Simulation summary

Compound  Symmetry  Functional  Result  experiment
CuLa<sub>3</sub>O<sub>6</sub>  Cmc2<sub>1</sub>  r²SCAN  Cu magnetic moment 0.88 μB  -
GaCo<sub>4</sub>Y  F-43m  r²SCAN  Y magnetic moment -0.23 μB; Co magnetic moment 1.82 μB  GaCo4Y (alloy, P6/mmm): ordered moment = 1 μB (for Co, 293 K, neutron powder diffraction)
Ru<sub>3</sub>Ta<sub>2</sub>Hf  P4/mmm  r²SCAN  Hf magnetic moment -0.03 μB  -
AuBa<sub>5</sub>P  P2<sub>1</sub>/m  r2SCAN+rVV10  Au magnetic moment 0.06 μB  -
CrCdKF<sub>6</sub>  P-31c  r2SCAN+U  Cr magnetic moment 2.42 μB  -
Ca3Ce2PuN6  C2/m  r²SCAN  Ce magnetic moment 0.08 μB; Pu magnetic moment 3.60 μB  -
Pu<sub>2</sub>NiRbS<sub>4</sub>  Cmcm  r²SCAN  Ni magnetic moment -0.86 μB; Pu magnetic moment 4.68 μB  -
PuInCsSe<sub>3</sub>  P2<sub>1</sub>/m  r2SCAN+rVV10  Pu magnetic moment 4.64 μB  -
Fe<sub>21</sub>Ta<sub>2</sub>B<sub>6</sub>  Fm-3m  r²SCAN  Ta magnetic moment -0.61 μB; B magnetic moment -0.20 μB  -
Rb2KCdF6  P-1  r²SCAN  Cd magnetic moment 0.21 μB  -
PuY<sub>2</sub>K<sub>2</sub>S<sub>6</sub>  C2/m  r2SCAN+rVV10  Pu magnetic moment 3.98 μB  -
RhNi<sub>4</sub>Ta  F-43m  r²SCAN  Ta magnetic moment -0.10 μB; Ni magnetic moment 0.39 μB; Rh magnetic moment 0.40 μB  -
ZrMn<sub>2</sub>LiSe<sub>6</sub>  P-3m1  r2SCAN+rVV10  Mn magnetic moment 3.67 μB  -
Rh4IrCu  C2/m  r²SCAN  Ir magnetic moment 0.14 μB; Cu magnetic moment 0.09 μB  -
VCrI<sub>6</sub>  C2/c  r2SCAN+U+rVV10  Cr magnetic moment 3.19 μB; V magnetic moment 2.03 μB  -
Au<sub>5</sub>Pd<sub>5</sub>Ni<sub>2</sub>  C2/m  r²SCAN  Ni magnetic moment 1.10 μB  -
L12 HgTi<sub>3</sub>  -  r²SCAN  Ti magnetic moment 1.13 μB  -
Sn<sub>2</sub>CoSc  Cmcm  r²SCAN  Co magnetic moment 0.47 μB  -
PuNaO<sub>3</sub>  Pnma  r2SCAN+U  Pu magnetic moment 2.77 μB  -
Ni<sub>2</sub>MgCe<sub>2</sub>  P4/mbm  r²SCAN  Ce magnetic moment 0.50 μB; Ni magnetic moment -0.11 μB  -
GaRh<sub>2</sub>Ba<sub>2</sub>  R-3m  r2SCAN+rVV10  Ba magnetic moment 0.04 μB; Rh magnetic moment 0.03 μB  -
Cr<sub>3</sub>SeI<sub>7</sub>  P3m1  r2SCAN+U+rVV10  Cr magnetic moment 3.11 μB; Se magnetic moment -0.26 μB  -
Pt<sub>8</sub>Mn  I4/mmm  r²SCAN  Mn magnetic moment 4.06 μB  -
VWO4  Pbcn  r2SCAN+U  V magnetic moment 1.55 μB; W magnetic moment 0.52 μB  -